DFT results

BaIr$_2$B$_2$ in I4/mmm was studied in PBE, where its ρλ figure of merit for c-axis transport equals 41.07 10⁻¹⁶ Ω m².
HfZrO4 in Pc (at 2.5 GPa) was studied in PBEsol (remark: doubtful), where its direction-averaged hole mass m$_h$ (harmonic mean) equals 3.137 m₀.
A sheet of FeBr2 was studied in r2SCAN, where its density of states within about 0.2 eV of the Fermi energy equals 0.873 states/eV per atom, its spin polarisation near the Fermi level equals -100 % and its largest local spin magnetic moment μ$_{spin}$ equals 3.584 μ_B.
Within LDA, InBN$_2$ in P$\bar{6}$2m (remark: doubtful) is found to have a direction-averaged hole mass m$_h$ (harmonic mean) of 0.676 m₀.
Within PBE+U, LiCaCrF6 in P-31c is found to have a total magnetic moment per atom of 0.3 μ_B/atom.
Within LDA, Au$_4$In$_7$Sb in Amm2 (at 4 GPa) is found to have a density of states within about 0.4 eV of the Fermi energy of 0.303 states/eV per atom.
Within HSE06@PBE, CdSnO2 in P21/m is found to have a computed E$_{gap}$ of 1.1 eV.
ScAlBN3 in Cmcm was studied in r2SCAN+rVV10, where its m$_e$* equals 0.67 m₀.
In the lab, La (Fm-3m) at ambient pressure shows a volume of 37.03 Å³/atom (diffraction). bcc La (at 4 GPa) was studied in SCAN, where its mean atomic volume equals 34 Å^3/atom.
Co3Ni5Si8 in Pm was studied in GFN1-xTB (tight binding), where its lowest zone-centre optic mode frequency (negative when imaginary) equals 71.20 1/cm.
Within PBEsol, Pb$_4$SSe$_2$Te in Pmm2 is found to have a cell length a of 4.325 angstrom, a unit-cell parameter b of 6.161 angstrom, a c lattice constant of 8.705 angstrom, a crystallographic density D$_x$ of 8.208 g/cm3 and a mean nearest-neighbour distance of 2.980 angstrom.
Within PBE, beta-Sn ((001) plane strained biaxially by +2%) is found to have a strain along the (001) plane normal of -1.373 %.
Within HSE06, MgCdPI in P3m1 ((0001) plane strained biaxially by -1%) is found to have a computed lowest direct band-gap energy E$_{dir}$ of 1.168 eV.
Ti2Si3C5 in R3m was studied in PBE (remark: doubtful), where its orientationally averaged electronic relative permittivity ε$_r$,∞ equals 12.63 and its static refractive index n(0) averaged over directions equals 3.555.
Within r2SCAN, Zr$_2$OsCo$_3$ in R$\bar{3}$m is found to have a density of states within about 0.2 eV of the Fermi energy of 0.778 states/eV per atom, a spin polarisation near the Fermi level of -5.60 % and a largest local spin magnetic moment μ$_{spin}$ of 1.479 μ_B.
Within r2SCAN, Ga$_2$Ni$_2$Sn in P4/mbm is found to have a computed E$_{gap}$ of 0.0 eV.
Experimentally, KNbO3 (orthorhombic, Amm2) has a density of 4.617 g/cm³. rhombohedral KNbO$_3$ in R3m was studied in PBEsol, where its crystallographic density D$_x$ equals 4.668 g/cm3, its mean nearest-neighbour distance equals 2.070 angstrom, its cell length a equals 5.653 angstrom, its c lattice constant equals 6.942 angstrom and its min. NN distance for Nb equals 1.900 angstrom.
Within PBEsol, Cd$_3$F$_2$Br$_4$ in I4/mmm is found to have an orientationally averaged electronic relative permittivity ε$_r$,∞ of 3.386 and a lowest zone-centre optic mode frequency (negative when imaginary) of -29.67 1/cm.
Experiment gives unstrained Ca2CuO2Cl2 (I4/mmm) a volume of 15.99 Å³/atom (diffraction). Ca$_2$CuO$_2$Cl$_2$ in I4/mmm ((001) plane strained biaxially by +2.4%) was studied in r2SCAN, where its mean atomic volume equals 16 Å^3/atom.
Experimentally, unstrained SiO2 (P41212) has a volume of 14.40 Å³/atom (338 K, diffraction). Within PET-MAD-S 1.6+D3(BJ) (machine-learned potential), alpha-cristobalite SiO2 in P41212 (+1.2% uniaxial strain along [100]) is found to have a mean atomic volume of 14 Å^3/atom.
FeCoNi in Imm2 was studied in LDA, where its average Fermi velocity equals 2.059 10⁵ m/s and its largest local spin magnetic moment μ$_{spin}$ equals 2.069 μ_B.
Within PET-OMat-S (machine-learned potential), MnFePtNi in P4mm (remark: without LO-TO splitting) is found to have a highest phonon wavenumber at q = 0 (without LO–TO splitting) of 245 1/cm.
Pd$_3$NiSi$_8$ in Pmmm was studied in MACE-MPA-0 (machine-learned potential), where its E$_f$ equals -0.2 eV/atom.
Within LDA, MoAs in P6$_3$/mmc is found to have a density of states within about 0.2 eV of the Fermi energy of 0.509 states/eV per atom.